DFT results

| formula | space group | system | expt. | theory | remark | result |
|---|---|---|---|---|---|---|
| InScO3 | C2/m, monoclinic | - | - | MACE-MPA-0 (machine-learned potential) | - | softest optical mode frequency at q = 0 (negative if unstable) 46.29 cm-1 |
| Ag2TaAsO6 | R-3, rhombohedral | - | - | PBEsol | - | electron effective mass 0.50 m0 |
| Co2Ni5 | Immm | +1% uniaxial strain along [100] | - | PBEsol | - | distance from nickel to the furthest atom in its first coordination sphere 2.465 angstrom; ⟨ε_⊥⟩ -0.291 % |
| CoAu2AgSn4 | P2/m, monoclinic | - | - | MACE-MPA-0 (machine-learned potential) | - | E_f -0.09 eV atom⁻¹ |
| Sb2BP2As | Cm, monoclinic | - | - | LDA | - | density of states within about 0.4 eV of the Fermi energy 0.245 states/eV per atom |
| InNbO4 | Cmmm, orthorhombic | - | - | r²SCAN | - | calculated band gap 2.56 eV |
| Co2NiSi6 | I4/mmm, tetragonal | under biaxial strain of -1.2% in the (001) plane | - | PBE | - | a-axis lattice constant 3.753 angstrom; c-axis lattice parameter 16.39 angstrom; theoretical density 4.965 g/cm^3; mean NN distance 2.306 angstrom; distance from nickel to the closest atom in its first coordination shell 2.342 angstrom; distance from nickel to the furthest atom in its first coordination sphere 2.342 angstrom |
| TiSiO4 | P21, monoclinic | - | - | rigid-ion Morse (force field) | without LO-TO splitting | ω_max(Γ) 1058 cm-1 |
| Au2CuSn | Pmm2, orthorhombic | - | - | PW91+SOC | - | calculated band gap 0.00 eV |
| CdMgSSe | P3m1, trigonal | - | - | PBEsol | - | average volume per atom 25.4 Å³/atom |
| Co2Ni2SiGe3 | Pm, monoclinic | uniaxial strain ε = -1% along [010] | - | PBEsol | - | density of states within about 0.2 eV of the Fermi energy 0.390 states/eV per atom; ΔE vs. the undeformed cell 0.169 meV atom⁻¹; uniaxial tensile stress (negative in compression) -0.476 GPa |
| ScZn2 | I41/amd | - | - | LDA | doubtful: it includes the strain energy of another functional's geometry | E_f -0.25 eV atom⁻¹ |
| brunogeierite (GeFe2O4) | - | under biaxial strain of +2.4% in the (110) plane | GeFe2O4 (Fd-3m): ordered moment 4.05 μB (for Fe, the largest amplitude of a modulated moment, at 1.8 K, by neutron diffraction, on a powder) | PBEsol | - | density of states within about 0.4 eV of the Fermi energy 0.466 states/eV per atom; spin polarisation in the vicinity of the Fermi level -98.72 %; maximum spin magnetic moment on a single atom 3.594 μB; average in-plane stress (tensile positive) 5.582 GPa |
| Cr8TlO13 | R-3, rhombohedral | - | - | PBE+U | - | E_f -2.14 eV atom⁻¹ |
| half-Heusler HfNiSi | - | uniaxial strain ε = +1.5% along [001] | - | PBEsol | - | ΔE vs. the undeformed cell 2.474 meV atom⁻¹; uniaxial tensile stress (negative in compression) 3.417 GPa |
| Ta2NbWRu4 | P4mm, tetragonal | at a pressure of 8 GPa | - | r²SCAN | - | relative volume change -2.885 % |